Calculated properties

* VRuIr6 (space group Immm): r²SCAN cell volume per atom 14 Å^3/atom
* Zr3Nb2Sb3 (space group P63/mcm): r²SCAN cell volume per atom 21 Å^3/atom
* FLiBe (space group Cmcm): r²SCAN cell volume per atom 9 Å^3/atom; vs observed: Li2BeF4 (R-3): volume 10.82 Å³/atom (diffraction)
* Zn4GaSbTe4 (space group R3m): HSE06+D3 cell volume per atom 28 Å^3/atom
* LuAgZn2Te4 (space group R3m): r²SCAN+rVV10 cell volume per atom 29 Å^3/atom
* TiRu2O6 (space group P42/mnm): r²SCAN cell volume per atom 11 Å^3/atom
* tin dioxide (space group I4/m): r²SCAN+rVV10 cell volume per atom 15 Å^3/atom; vs observed: SnO2 (P42/mnm): volume 11.97 Å³/atom (diffraction)
* Ti2Pt9Sn (space group P-3m1): r²SCAN cell volume per atom 16 Å^3/atom
* InSnGeAs (space group Pmn21): r²SCAN+rVV10 cell volume per atom 28 Å^3/atom
* Sc3Si5 (space group P-62m): r²SCAN cell volume per atom 17 Å^3/atom
* monoclinic barium carbonate: HSE cell volume per atom 16 Å^3/atom; vs observed: BaCO3 (Pnma): volume 15.22 Å³/atom (diffraction)
* Mn5Ti3Ge2O20 (space group P2/m): r²SCAN+U cell volume per atom 10 Å^3/atom
* PbPt3O6 (space group Cmmm): r²SCAN cell volume per atom 13 Å^3/atom
* Zr3Ni2CuSn3 (space group P3m1): r²SCAN cell volume per atom 19 Å^3/atom
* SiSeS (space group P21/c): vdW-DF-cx cell volume per atom 25 Å^3/atom
* La5Mo4O16 (space group P1): r²SCAN+U cell volume per atom 13 Å^3/atom